Calculated properties

Task: estimate the r2SCAN+rVV10 result for rhombohedral ordered Ba₀.₅Ca₀.₅O [#166].
Answer: calculated energy gap 2.87 eV

Task: estimate the r2SCAN meta-GGA result for chalcopyrite CuAlSe2 [I-42d].
Answer: volume per atom 21.6 Å³/atom
In experiments on it, the volume is 21.54 Å³/atom (diffraction).

Task: estimate the r2SCAN meta-GGA result for tetragonal NaCo₂P₂ [#139].
Answer: r2SCAN electron-phonon resistivity at room temperature in the lowest-resistivity direction 14.97 μΩ cm, r2SCAN electrical resistivity anisotropy ratio (max/min) 5.94, Ziman resistivity ρ_e-ph at T = 77 K (r²SCAN) 2.50 μΩ cm, r2SCAN relative temperature coefficient of the electron-phonon resistivity, d(ln ρ)/dT, at room temperature 0.39 % per K, Drude relaxation time at room temperature (r2SCAN) 18.6 fs and r2SCAN plasma frequency 3.57 eV

Task: estimate the r2SCAN meta-GGA result for trigonal K₃MgIrH₆ [#149].
Answer: net magnetization 0.00 μ_B/atom

Task: estimate the r2SCAN meta-GGA result for Na2Zr(O2)3 [P-62m] (remark: without LO-TO splitting).
Answer: top zone-centre optical mode 875 cm-1

Task: estimate the r2SCAN meta-GGA result for cubic BaBeSn₃ [#221].
Answer: solar absorptivity of a planar surface 24 %, plasmonic quality factor −ε_1/ε_2 at 532 nm 1.23, power reflection coefficient at 532 nm 73 %, T_vis (daylight, 10 nm thick film) 25 % and ΔR between polarizations at 532 nm 0 points

Q: What does r2SCAN meta-GGA give for rhombohedral Sr₂NCl (strontium nitride chloride) [#166]?
A: The calculated Kane energy parameter of the lowest vertical band-to-band transition is 0.52 eV.

Q: What does r2SCAN+rVV10 give for trigonal CsSc(SO₄)₂ [#164]?
A: The theoretical density is 3.08 g/cm3, the ΔE vs. competing phases is 13 meV per atom and the cohesion energy is 5.08 eV/atom.
In experiments on CsSc(SO4)2 (trigonal, anhydrous alum type, P321), the density is 3.065 g/cm³ (293 K, pycnometry).

Q: What does PBEsol, at 300 K with vibrations give for B1 holmium monophosphide?
A: The PBEsol volume at room temperature including vibrational effects is 21.72 Å³/atom.
In experiments on it, the volume is 22.19 Å³/atom (diffraction).

Q: What does r2SCAN+rVV10 give for rhombohedral CaHg₂O₂ [#166]?
A: The calculated direct gap E_g^dir is 1.88 eV.

Task: estimate the r2SCAN meta-GGA result for Ti2TaRe [Fm-3m].
Answer: formation energy per atom -0.10 eV/atom

Q: What does r2SCAN meta-GGA give for cubic LiPdAlSi [#216]?
A: The width of the spectral range with hyperbolic behavior is 0.00 eV, the chroma in the L*a*b* color space is 5, the CIELAB lightness is 76, the CIE a* is -1, the color coordinate b* is -5 and the lowest plasma energy E_p over electric-field directions is 4.54 eV.